Calculated properties

PET-OMAD-S (machine-learned potential) gives tetragonal hafnium titanium niobium nitride (Hf2TiNb2N5) [No. 107] a C44 of 104.0 GPa, a Poisson's ratio (Hill) of 0.270, an aggregate compressional wave velocity V_P of 6.787 km s⁻¹, an isotropic aggregate V_S of 3.807 km s⁻¹ and an elastic-constant Debye temperature T_D of 572.6 K.
PET-MAD-S 1.6 (machine-learned potential) gives tetragonal indium tungsten oxide (In2WO6) [No. 136] ((001) biaxial strain, ε = -1%) (remark: without LO-TO splitting) a highest phonon wavenumber at q = 0 (without LO–TO splitting) of 862 cm⁻¹.
mBJ gives monoclinic indium aluminum oxide (In3AlO6) [No. 8] (in the unit cell of Ga3AlO6) a calculated minimum vertical band gap of 2.714 eV.
DFT (LDA) predicts that KCoF3 [P4/mmm] (at 6 GPa) has a magnetization M of 0.00 μB per atom.
DFT-PBE predicts that rhombohedral cobalt nickel silicide (CoNi3Si4) [No. 146] has a volume of 11.3 Å³ per atom.
DFT-PBE gives monoclinic Ag2CO3 [No. 11] a volume of 13.6 Å³ per atom. Measurements on it find a volume of 12.57 Å³/atom (diffraction).
hybrid DFT (HSE06) predicts that YLuSi2O7 [C2] (at 4.5 GPa) has a calculated band-gap energy of 6.70 eV.
WC gives monoclinic Ta5NbRu6 intermetallic [No. 12] a near-Fermi-level density of states (DOS, window half-width ≈ 0.4 eV) of 0.841 states/eV per atom.
DFT (r2SCAN) gives cubic manganese germanide (Mn3Ge) [No. 221] (remark: doubtful: it includes the strain energy of another functional's geometry) a ΔH_f of 0.02 eV per atom.
DFT (r2SCAN) gives Ti2NbTa2C5 [R3m] (-2.25% uniaxial strain along [0001]) a unit-cell parameter a of 3.144 angstrom, a c of 37.38 angstrom, a mass density of 9.503 g/cc, an average distance from each atom to its closest neighbor of 2.195 angstrom, a minimum first-shell distance around C of 2.177 angstrom and a distance from C to its farthest first-shell neighbor of 2.229 angstrom.
GFN1-xTB (tight binding) gives tetragonal SnSi4C5 [No. 119] a directional harmonic mean hole mass ⟨1/m_h*⟩⁻¹ of 0.791 m₀, a Hill shear modulus of 119.7 GPa, a VRH-averaged elastic modulus E of 298.4 GPa, a C11 of 409.0 GPa and a C12 of 57.39 GPa.
PBE+U predicts that cubic Mn3Pd4O6F6 [No. 217] has a largest atomic spin magnetic moment of 4.030 Bohr magnetons.
DFT (LDA) gives orthorhombic cadmium tin magnesium oxide (CdSnMgO3) [No. 25] a volume of 16.6 Å³ per atom.
DFT (LDA) predicts that HfTi3O8 [C222] (+2.25% uniaxial strain along [100]) has a volume of 11.7 Å³ per atom.
LAK gives CsRb5Au2Ge8 [Pmm2] a calculated band-gap energy of 1.07 eV.
SCAN gives rock salt ZrC a bulk modulus of 232 GPa. When ZrC (Fm-3m) is measured, the bulk modulus is 214.2 GPa (NaCl type (B1), 298 K, porous sample, density 6.118 g/cm3).
DFT-PBEsol gives trigonal GeTi3O8 [No. 149] (-4.5% uniaxial strain parallel to [0001]) a mean transverse normal strain of 1.576 %.
SCAN gives cubic GeTe [No. 225] (remark: doubtful: the gap is so narrow that the bands may be crossed or inverted) a calculated band-gap energy of 0.10 eV. When GeTe (amorphous) is measured, the optical gap is 0.7 eV (298 K, Tauc extrapolation, optical absorption).
mBJ predicts that cubic cadmium gallium sulfide (CdGa2S4) [No. 227] (-2.4% uniaxial strain parallel to [001]) has a calculated minimum vertical band gap of 2.781 eV. When unstrained CdGa2S4 (I-4) is measured, the smallest direct gap is 3.44 eV (optical absorption).
DFT (r2SCAN) gives beta-Ag2Se ((001) biaxial strain, ε = +0.75%) a total energy per atom referenced to zero strain of 0.391 meV/atom and a mean biaxial stress (tension positive) of 0.419 GPa.
PET-MAD-S 1.6 (machine-learned potential) gives monoclinic NbW2Mo3 intermetallic [No. 12] (remark: without LO-TO splitting) a highest phonon wavenumber at q = 0 (without LO–TO splitting) of 234 cm⁻¹.
DFT (r2SCAN) gives stannite Cu2HgGeS4 [No. 121] ((001) biaxial strain, ε = +1%) a volume of 20.0 Å³ per atom. Experimentally, unstrained Cu2HgGeS4 (I-42m) has a volume of 19.84 Å³/atom (diffraction).
MACE-MPA-0 (machine-learned potential) predicts that hexagonal Cs2CO3 [No. 193] has a volume of 21.7 Å³ per atom. Measurements on Cs2CO3 (P21/c) find a volume of 21.21 Å³/atom (diffraction).
DFT-PBEsol gives rhombohedral AgLi5AlSn intermetallic [No. 160] a unit-cell parameter a of 4.549 angstrom, a c of 22.25 angstrom, a mass density of 3.601 g/cc, an average distance from each atom to its closest neighbor of 2.723 angstrom, a minimum first-shell distance around Al of 2.629 angstrom and a distance from Al to its farthest first-shell neighbor of 2.818 angstrom.